Simulation summary

Formula	Symmetry	System	Functional	Remark	Maximum zone-center phonon frequency (no LO-TO splitting) [cm⁻¹]	experimental value
BaO<sub>6</sub>SnZr<sub>2</sub>	Pmm2, no. 25	-	SevenNet-l3i5 (machine-learned potential)	without LO-TO splitting	654	-
CdS	P63mc	on the lattice of CdSe	r2SCAN meta-GGA	without LO-TO splitting	246	CdS (F-43m): highest zone-centre phonon = 246 cm⁻¹ (film, 4.1 nm, 100 K, in situ resonant Raman)
O<sub>2</sub>Ti	P4<sub>2</sub>/mnm, no. 136	lattice parameters set to SnO<sub>2</sub> values	DFT (PBEsol)	without LO-TO splitting	623	unstrained O2Ti (rutile, P42/mnm): highest zone-centre phonon = 826 cm⁻¹ (single crystal, B2g mode)
Ni<sub>4</sub>TaTi	F-43m, no. 216	-	EAM (force field)	without LO-TO splitting	415	-
In<sub>2</sub>S<sub>4</sub>Zn	-	two-dimensional structure, both in-plane lattice constants changed by +2.4%	PET-MAD-S 1.6 (machine-learned potential)	without LO-TO splitting	376	-
1T-PtTe<sub>2</sub>	-	(10-10) in-plane biaxial strain of +2%	PBE+D3(BJ)	without LO-TO splitting	169	-
Li2SrTa2O7	I4/mmm	+2.4% biaxial strain in the (001) plane	SevenNet-l3i5 (machine-learned potential)	without LO-TO splitting	771	-
AgAlMo2O8	P2	-	MACE-MPA-0 (machine-learned potential)	without LO-TO splitting	806	-
Al2PAs	R3m	+0.5% biaxial strain in the (0001) plane	DFT (PBEsol)	without LO-TO splitting	415	-
C11b Si<sub>2</sub>W	-	-3.6% biaxial strain in (001), no Poisson relaxation	WC	doubtful: differences from other cells or methods may come from unequal k-meshes, smearings or other settings; without LO-TO splitting	464	Si2W (I4/mmm): highest zone-centre phonon = 450 cm⁻¹ (film, Raman scattering)
N<sub>8</sub>Sn<sub>3</sub>Zr<sub>3</sub>	R3, no. 146	-	PET-OMAD-S (machine-learned potential)	without LO-TO splitting	747	-
Al<sub>2</sub>Si<sub>2</sub>Sr	P-3m1, no. 164	uniaxially strained by +1% along [0001]	CHGNet 0.3.0 (machine-learned potential)	without LO-TO splitting	200	-
AsCd<sub>2</sub>Cl	P3m1, no. 156	-	DFT (PBE)	without LO-TO splitting	197	-
alpha-Ti	P6<sub>3</sub>/mmc, no. 194	-	DFT (PBE)	without LO-TO splitting	181	-
Ge6SSe3Te2	Cm	-	DFT (PBEsol)	without LO-TO splitting	237	-
Ti3SeS2	P-6m2	-	PET-OMat-S (machine-learned potential)	without LO-TO splitting	353	-
Hf2GeSiO8	I-4	-	DFT (PBE)	without LO-TO splitting	827	-
CoGe<sub>3</sub>Nb<sub>3</sub>Pd<sub>2</sub>	Amm2, no. 38	-	SevenNet-0 (machine-learned potential)	without LO-TO splitting	240	-
TaNbC2	Pm	-	PET-OMAD-S (machine-learned potential)	without LO-TO splitting	754	-
AlSb	F-43m, no. 216	at p = 3 GPa	PET-OMat-S (machine-learned potential)	without LO-TO splitting	324	AlSb (F-43m) at ambient pressure: highest zone-centre phonon = 319 cm⁻¹ (infrared reststrahlen reflectivity)
wurtzite AlP	P6<sub>3</sub>mc, no. 186	(0001) in-plane biaxial strain of +1%	DFT (PBE)	without LO-TO splitting	422	-
rock-salt InN	Fm-3m, no. 225	ε = +1.6% along [001], all other strain components zero	MACE-MPA-0 (machine-learned potential)	without LO-TO splitting	213	InN (F-43m): highest zone-centre phonon = 457 cm⁻¹ (film, Raman scattering)
AsPPbSn	R3m, no. 160	-	PET-MAD-S 1.6+D3(BJ) (machine-learned potential)	without LO-TO splitting	370	-
AsNiO<sub>6</sub>V	Cc, no. 9	-	SevenNet-l3i5 (machine-learned potential)	without LO-TO splitting	942	-